Computed values

We ran r2SCAN+U+rVV10 on Ac2MgO4 in I4/mmm, No. 139 and found that its density is 8.07 g/cm³.
In experiments on NbSi2 (P6222), the volume is 14.60 Å³/atom (diffraction). When C11b NbSi2 in I4/mmm is calculated with DFT-PBE, the volume is 14.8 Å³ per atom.
When Rb2CuGaI6 in P1, No. 1 is calculated with r2SCAN+rVV10, the magnetic moment is 0.00 μB per atom.
We ran r2SCAN+rVV10 on Be11SiB2C4 in P-4m2, No. 115 and found that its formation energy is -0.17 eV per atom.
When LiAg2VO4 in Pc, No. 7 is calculated with DFT-r2SCAN, the magnetic moment is 0.00 μB per atom.
We ran DFT-r2SCAN on Ca2OsH6 in Fm-3m, No. 225 and found that its bulk modulus is 63 GPa.
When CsLiZnCl4 in I-4 is calculated with DFT-PBE, the volume is 33.5 Å³ per atom.
When Sc5NiSi2 in Cmcm, No. 63 is calculated with DFT-r2SCAN, the magnetic moment is 0.00 μB per atom.
When K3Au5Tl in Imma, No. 74 is calculated with DFT-PBE, the computed band gap is 0.00 eV.
We ran DFT-r2SCAN on CuZrF6 in I4/mmm and found that its density is 3.42 g/cm³, its energy above competing phases is 50 meV/atom and its cohesive energy is 5.02 eV/atom.
When Pd3F8 in C2/m is calculated with a test of r2SCAN's magnetic order (no splitting calculated), the mean altermagnetic splitting in HSE06 is 0.000 eV.
When FeNiSb2 in Pnnm, No. 58 is calculated with DFT-r2SCAN, the largest atomic moment is 2.67 μB, the magnetisation is 0.00 T, the size of the spin polarisation at Fermi level is 0.0 % and the lead of parallel spins over the best other order is -39.4 meV per magnetic atom.
We ran DFT-r2SCAN on Th2RhAuPb2 in P6_3mc, No. 186 and found that its volume is 26.7 Å³ per atom.
When Sc2ZnGa in I4/mmm, No. 139 is calculated with DFT-r2SCAN, the formation energy is -0.55 eV per atom.
When NaCl-type YbS is calculated with DFT-r2SCAN, the magnetic moment is 0.00 μB per atom.
In the lab, Cu2S (P43212) shows a volume of 15.02 Å³/atom (diffraction). When Cu2S in P-1, No. 2 is calculated with DFT-r2SCAN, the volume is 16.2 Å³ per atom.